Computed values

1. Rb2Sn4TeCl8 (I4/m): HSEsol calculated minimum direct band gap 2.76 eV, calculated fundamental gap including spin–orbit effects 2.63 eV, calculated density 3.43 g/cm3, energy above the convex hull of competing phases 65 meV atom⁻¹
2. delafossite PrCuO2: HSE (remark: 4f levels left out) calculated minimum direct band gap 3.81 eV
3. Na2(H2O2)(PF6)2 (P-1): HSE calculated minimum direct band gap 6.97 eV
4. TiB2O5 (P2_1/c): HSE calculated minimum direct band gap 3.82 eV
5. PbPt2O6 (Pbcn): HSE calculated minimum direct band gap 1.78 eV, calculated fundamental gap including spin–orbit effects 1.68 eV
6. W2Si3As3S4 (P-3): HSE calculated minimum direct band gap 1.42 eV
7. BeSnSiO5 (P21/m): HSE calculated minimum direct band gap 4.93 eV, calculated fundamental gap including spin–orbit effects 4.89 eV
8. stillwellite-type LaGeBO5 (P3_1): HSE calculated minimum direct band gap 6.10 eV
9. ZnGa2GeN4 (Pmn21): HSE calculated minimum direct band gap 3.19 eV, calculated fundamental gap including spin–orbit effects 3.19 eV [experiment: ZnGa2GeN4 (alloy, P63mc): band gap 3.02 eV]
10. Cs2PdC2 (P-3m1): HSE calculated minimum direct band gap 2.65 eV
11. Li2Ti3Pd2AgInAl2 (Imm2): B3LYP calculated minimum direct band gap 1.20 eV, calculated fundamental gap including spin–orbit effects 1.17 eV, calculated density 5.93 g/cm3, energy above the convex hull of competing phases 78 meV atom⁻¹
12. HgCN2 (P2_1/c): HSE calculated minimum direct band gap 3.48 eV, calculated fundamental gap including spin–orbit effects 3.24 eV
13. Al2RhTa3O6F12 (P-3): HSE calculated minimum direct band gap 4.52 eV, calculated fundamental gap including spin–orbit effects 4.51 eV
14. Pb4Sn2TaAsO13 (C2): r2SCANh calculated minimum direct band gap 2.57 eV, calculated density 8.90 g/cm3, energy above the convex hull of competing phases 43 meV atom⁻¹
15. BeAsP (Pna2_1): HSE calculated minimum direct band gap 2.32 eV, calculated density 3.58 g/cm3, energy above the convex hull of competing phases 51 meV atom⁻¹
16. MgSb2O6 (P42/mnm): HSE calculated minimum direct band gap 3.20 eV, calculated fundamental gap including spin–orbit effects 3.21 eV [experiment: optical gap 4.3 eV (powder, optical)]
17. PrNdW2N6 (R3): r2SCANh (remark: 4f levels left out) calculated minimum direct band gap 2.46 eV, calculated fundamental gap including spin–orbit effects 2.06 eV
18. PbRu2O6 (P-31m): HSE calculated minimum direct band gap 1.61 eV
19. CdAlSbTe (R3m): HSE calculated minimum direct band gap 1.70 eV, calculated density 5.05 g/cm3, energy above the convex hull of competing phases 21 meV atom⁻¹
20. GaAl3O6 (Ia-3): HSE calculated minimum direct band gap 6.36 eV [experiment: GaAl3O6 (alloy, R-3c): band gap 7.88 eV (film, XPS energy-loss onset)]
21. Cs2RbTlCu4Ge4Se12 (P4cc): HSE calculated minimum direct band gap 2.25 eV, calculated density 4.60 g/cm3, energy above the convex hull of competing phases 31 meV atom⁻¹
22. In4C6Te5 (R3m): HSE calculated minimum direct band gap 0.09 eV
23. Li3Nb4O7F (P6_3mc): HSE calculated minimum direct band gap 2.06 eV, calculated density 5.66 g/cm3, energy above the convex hull of competing phases 94 meV atom⁻¹
24. CdZnInSbTe2 (Cc): HSE calculated minimum direct band gap 1.31 eV
25. Sc2O2Se (I4/mmm): HSEsol calculated minimum direct band gap 3.11 eV, calculated density 4.65 g/cm3, energy above the convex hull of competing phases 65 meV atom⁻¹
26. NaSr2SbO (P4/mmm): HSE calculated minimum direct band gap 0.99 eV
27. MgGeN2 (I-42d): HSE calculated minimum direct band gap 3.96 eV, calculated fundamental gap including spin–orbit effects 3.96 eV [experiment: MgGeN2 (Pna21): band gap 4.28 eV (film, optical transmittance)]
28. RbTlEr4Ta2W4O24 (P2): PBE0 (remark: 4f levels left out) calculated minimum direct band gap 5.24 eV
29. Cd2GeSiP4 (I-4): HSE calculated minimum direct band gap 2.09 eV, calculated fundamental gap including spin–orbit effects 2.08 eV, calculated density 4.27 g/cm3, energy above the convex hull of competing phases 0 meV atom⁻¹
30. SnSe (R-3m): HSE calculated minimum direct band gap 0.83 eV, calculated density 5.08 g/cm3 [experiment: SnSe (Pnma): smallest direct gap 1.3 eV (bulk); SnSe (orthorhombic distorted rock salt, Pnma): density 6.18 g/cm³ (300 K)]
31. Bi2FeScO6 (P2_1): r2SCAN+U calculated minimum direct band gap 2.67 eV
32. NaZnMoO4(OH) (Pnma): HSE calculated minimum direct band gap 4.83 eV, calculated fundamental gap including spin–orbit effects 4.62 eV